Simulation summary

Calculations on a (110)-oriented surface of Ta2MnRu [#123] (4.3 Å thick film) with LDA (VWN) yield a total magnetic moment per atom of 0.00 Bohr magnetons per atom.
With r²SCAN, we obtain for a (110)-oriented surface of CrTiZrN3 [#107] (4.3 Å thick film) a total magnetic moment per atom of 0.48 Bohr magnetons per atom.
Calculations on a (110)-oriented surface of Fe5Pt4Pd [#10] (6.9 Å thick film) with r²SCAN yield a total magnetic moment per atom of 1.83 Bohr magnetons per atom.
Calculations on a (11-20)-oriented surface of IrCo3Ni2 [#156] (3.8 Å thick film) with PBEsol+SOC yield a total magnetic moment per atom of 1.27 Bohr magnetons per atom.
With PBEsol, we obtain for a (010)-oriented surface of Ni5Si [#65] (10.2 Å thick film) (remark: doubtful) a total magnetic moment per atom of 0.13 Bohr magnetons per atom.
With HSE06, we obtain for Ba2CoN2 [#139] a total magnetic moment per atom of 0.20 Bohr magnetons per atom.
With PBEsol, we obtain for a (110)-oriented surface of RuFeAl2 [#225] (8.3 Å thick film) a total magnetic moment per atom of 0.43 Bohr magnetons per atom.
Calculations on La2Ni7 [#166] with r²SCAN yield a total magnetic moment per atom of 0.15 Bohr magnetons per atom. In experiments on La2Ni7 (P63/mmc), the saturation moment per atom is 0.08556 μB (in a saturating field, 4.2 K, magnetisation extrapolated from high field).